DFT results

Crystal & Space group & Functional & Shear modulus of elasticity [GPa] & Modulus of elasticity [GPa] & lab value \\
\hline
CsInZr6F26 & P3m1 & r²SCAN+rVV10 & 22 & 56.7 & - \\
Ti6Fe7Zn5 & R-3m & DFT (r2SCAN) & 82 & 203 & - \\
VNiSb & P63/mmc & DFT (r2SCAN) & 56 & 148 & - \\
TaFe2 & P63/mmc & DFT (r2SCAN) & 103 & 264 & Young's modulus 282 GPa (nanoindentation) \\
Fe2Co5Ga & P4/mmm & DFT-PBEsol & 86 & 229 & - \\
K5AgS2 & I4/mcm & DFT (r2SCAN) & 5 & 14 & - \\
Li2Ba4TiTcO6F6 & I4/mmm & r²SCAN+rVV10 & 72 & 179 & - \\
γ-SeO2 & Pmc21 & r²SCAN+rVV10 & 17 & 44 & - \\
Fe2ZrO5 & C2/c & DFT (r2SCAN) & 79 & 208 & - \\
WFePt2 & I4/mmm & DFT (r2SCAN) & 115 & 301 & - \\
Zn4P2S & P43212 & r²SCAN+rVV10 & 39 & 100 & - \\
ScZrO2N & Ibca & r²SCAN+rVV10 & 91 & 236 & - \\
Bi & R-3m & r²SCAN+rVV10 & 9 & 26 & Bi (rhomboedrisch, R-3m): Young's modulus 33 GPa; Bi (rhombohedral, R-3m): shear modulus 12.5 GPa \\
As2PoTe2 & R-3m & r²SCAN+D4 & 21 & 51 & - \\
chalcopyrite AgInS2 & I-42d & DFT (r2SCAN) & 15 & 41 & - \\
Nb5Fe3 & Im-3m & DFT-PBEsol & 72 & 194 & - \\
Fe9F31 & P1 & r²SCAN+U & 32 & 74 & - \\
HfNbFe3Rh & R3m & DFT (r2SCAN) & 85 & 219 & - \\
Co2Ti3V(PO4)6 & R3 & r²SCAN+U & 58 & 154 & - \\
CaCo2Zn3 & P6/mmm & DFT (r2SCAN) & 49 & 121 & - \\
MnFeGe & P-3m1 & DFT (r2SCAN) & 56 & 141 & - \\
MnHfN & P21/m & DFT (r2SCAN) & 135 & 316 & - \\
LiInSe2 & R-3m & r²SCAN+rVV10 & 32 & 79 & - \\
NaCd4BiAs4 & P2/m & r²SCAN+rVV10 & 26 & 67 & - \\